With PBEsol, we obtain for Ba2 O9 Sn3 Sr1 (space group C2/m) (cell parameters taken from Ba$_2$SrTi$_3$O$_9$) a mean distance to the nearest neighbour of 2.137 Å and a mean distance from the Sn site to its 6 nearest neighbours of 1.979 Å.

With LDA+SOC, we obtain for La2Pd4GaAl3 (space group P-4m2) (-1.2% uniaxial strain along [001]) a density of states within about 0.2 eV of the Fermi level of 0.639 states/eV per atom, an energy relative to the unstrained cell of 0.242 meV/atom and a uniaxial stress, positive in tension of -0.605 GPa.

With SCAN+rVV10, we obtain for NaSrSb (space group P63/mmc) (+1% uniaxial strain along [1-100], other dimensions held) an energy relative to the unstrained cell of 0.477 meV/atom and a uniaxial stress, positive in tension of 0.513 GPa.

With r²SCAN, we obtain for SrPbGeSe4 (space group Ama2) a longest distance from Se to its first shell of neighbours of 2.377 Å.

With PET-MAD-S 1.6+D3(BJ) (machine-learned potential), we obtain for Ge1 Sb1 Se1 (space group C2/m) a bulk modulus of 23 GPa.

With LDA, we obtain for Br1 I1 K2 O8 (space group I$\bar{4}$m2) a volume of 16.1 Å³ per atom.

With r2SCAN+rVV10, we obtain for Mo1 Se4 Sn1 (space group Cm) a density of states within about 0.2 eV of the Fermi level of 0.412 states/eV per atom.

With WC, we obtain for cubic inverse perovskite Ca$_3$GeO (biaxially strained by +2% in the (001) plane) a volume of 21.0 Å³ per atom. Experiment gives unstrained Ca3GeO (Pm-3m) a volume of 21.14 Å³/atom (diffraction).

Calculations on Cu3 Nb1 Se1 Te3 (space group R3m) with MGGAC yield a mean electron effective mass of 1.06 electron masses.

With DD-r2SCANH, we obtain for B1 Li1 Se2 (space group I$\bar{4}$2d) (uniaxially strained by -1.5% along [001], zero transverse strain) an onset of strong absorption (10 per μm) of 5.050 eV, a reflectance at 589 nm of 17.57 %, a refractive index at 589 nm of 2.443, an extinction coefficient at 589 nm of 0.000, a refractive index at 193 nm of 3.123 and an extinction coefficient at 193 nm of 1.630.

With PBEsol, we obtain for Cu1 Ir1 O6 Sr3 (space group C2/c) a volume of 13.6 Å³ per atom. Measurements on Cu1 Ir1 O6 Sr3 (C2/c) find a volume of 13.74 Å³/atom (diffraction).

Calculations on Fe1 Nb1 Ta4 (space group C2/m) with HSE06 yield a density of states within about 0.2 eV of the Fermi level of 0.714 states/eV per atom, a spin polarisation near the Fermi level of -13.67 % and a largest spin moment on one atom of 2.755 μB.

Calculations on Cu1 Ir3 La2 Zn4 (space group P$\bar{4}$m2) (cell parameters taken from La$_2$Ir$_3$CuAl$_4$) with PBEsol yield a density of states within about 0.2 eV of the Fermi level of 0.404 states/eV per atom.

Calculations on Ag1 Al4 Co2 Ru1 (space group I4/mmm) with PBEsol yield a density of states within about 0.2 eV of the Fermi level of 0.411 states/eV per atom, a shear modulus (Hill average) of 94.54 GPa, a Young's modulus (Hill average) of 241.1 GPa, an elastic constant C11 of 301.9 GPa, an elastic constant C12 of 105.3 GPa and an elastic constant C13 of 142.2 GPa.

Calculations on Ag3 Au1 In5 Sn3 (space group Cm) with SevenNet-0 (machine-learned potential) yield a bulk modulus of 47 GPa.

With PBEsol, we obtain for O2 Si1 (space group P2$_1$/c) (biaxially strained by -1.5% in the (100) plane) (remark: doubtful) a hole mass (harmonic mean over directions) of 2.803 m_e.

Calculations on Cu2 Se2 Te1 Zr1 (space group Imm2) with r²SCAN yield a volume of 24.8 Å³ per atom.

Calculations on C$_{11}$H$_{20}$N$_2$O$_3$ (space group P1) (under 4 GPa) with LDA yield a computed band gap of 4.62 eV.

Calculations on Ba1 Ir1 Pb1 (space group P4/nmm) with r²SCAN yield a formation energy of -0.30 eV per atom.

Calculations on C$_6$H$_4$Br$_2$O$_2$Se (space group Pc) with r2SCAN+D3(BJ)-ATM yield a volume of 14.0 Å³ per atom. As measured, it has a volume of 13.96 Å³/atom (120 K, diffraction).

With v2-sregTM, we obtain for Rh2 Ta1 (space group Cmmm) a density of states within about 0.2 eV of the Fermi level of 0.500 states/eV per atom.

With PBEsol, we obtain for Rb3CrTe4 (space group I-43m) (-1.5% biaxial strain in the (001) plane, other dimensions held) a density of states within about 0.2 eV of the Fermi level of 0.511 states/eV per atom, a spin polarisation near the Fermi level of 99.80 %, a largest spin moment on one atom of 1.410 μB, an energy relative to the unstrained cell of 1.824 meV/atom and a mean in-plane stress, positive in tension of -0.505 GPa.

With SCAN, we obtain for tetragonal BiFeO$_3$ (+1.5% [100] uniaxial strain) a net magnetic moment of 0.00 μB per atom. Measurements on BiFeO3 (perovskite) find a saturation moment per atom of 0.01 μB (in a saturating field, 5 K, weak ferromagnetism of canted antiferromagnet, epitaxial film, SQUID magnetometry).

Calculations on Heusler MnFe$_2$Si (biaxially strained by +1.5% in the (001) plane) with LDA+SOC yield a density of states within about 0.2 eV of the Fermi level of 0.947 states/eV per atom, a largest spin moment on one atom of 2.329 μB and a largest orbital moment on one atom, in size of 0.017 μB.